Calculated properties

CaZnS2 (Pmmn, no. 59) by PBEsol → volume 19.0 A^3/atom
Sn2CdS3 (I4/mmm, no. 139) by r2SCAN+SOC → volume 23.7 A^3/atom
MgAl2Nb6C3 (Cm, no. 8) by PBEsol (remark: doubtful: it relaxed to a cell whose proportions differ from the given one's by over 8%) → volume 14.7 A^3/atom
W3MoS7Se (Pm, no. 6) by r2SCAN+D3(BJ) → volume 18.3 A^3/atom
Ta3Nb2Au (P4/mmm, no. 123) by PBEsol → volume 17.5 A^3/atom
Hf3ZrIr4Sb4 (P-42m) by r2SCAN → volume 21.4 A^3/atom
Y4HfC3N2 (Cm, no. 8) by GAM → volume 15.0 A^3/atom
TiNbTa8Mo2 (P-1) by r2SCAN → volume 17.5 A^3/atom
In3Al2AsSb4 (C2) by PET-OMAD-S+D3(BJ) (machine-learned potential) → volume 29.8 A^3/atom
Ba2CrNbO6 (Fm-3m, no. 225) by PBEsol+U (remark: not the ground state) → volume 13.0 A^3/atom
RbInPo (Cmcm, no. 63) by PET-MAD-S 1.6 (machine-learned potential) → volume 41.6 A^3/atom
HfTa5W6 (Immm, no. 71) by r2SCAN → volume 17.0 A^3/atom
CsKMoOF5 (Imm2, no. 44) by PET-OMat-S (machine-learned potential) → volume 21.5 A^3/atom
RbTlIn2Cl4 (P2/m, no. 10) by PBEsol → volume 32.1 A^3/atom
Ni3AlAg2Cu9 (Cm) by PBEsol → volume 12.1 A^3/atom
ZnHgS2 (Pmc21) by MACE-MPA-0 (machine-learned potential) → volume 23.3 A^3/atom
Ta3V3Si2 (R32, no. 155) by HSE12s → volume 14.8 A^3/atom
ScFe4P2 (P42/mnm) by PBEsol → volume 11.6 A^3/atom
LuBiO4 (C2/c, no. 15) by r2SCAN+D4 → volume 12.6 A^3/atom
B8 MgTe by MACE-MPA-0 (machine-learned potential) → volume 26.6 A^3/atom [experimental value: MgTe (P63mc): volume = 33.00 Å³/atom (diffraction)]
K2TeI2Br2 (Fmmm, no. 69) by PET-MAD-S 1.6 (machine-learned potential) → volume 39.4 A^3/atom
LaAl2Si2 (Fmmm, no. 69) by HSE06 → volume 19.2 A^3/atom
La6SbAs2Br6 (P-31m, no. 162) by rev-vdW-DF2 → volume 33.0 A^3/atom
LiLuNiGe (F-43m, no. 216) by PET-OMat-S (machine-learned potential) → volume 14.9 A^3/atom